Calculated properties

AlAg in #187, SL with (m, n) = (1, 1); r²SCAN; average volume per atom: 16.4 Å3/atom; vs measured: AlAg (R-3m): volume = 17.18 Å³/atom (diffraction)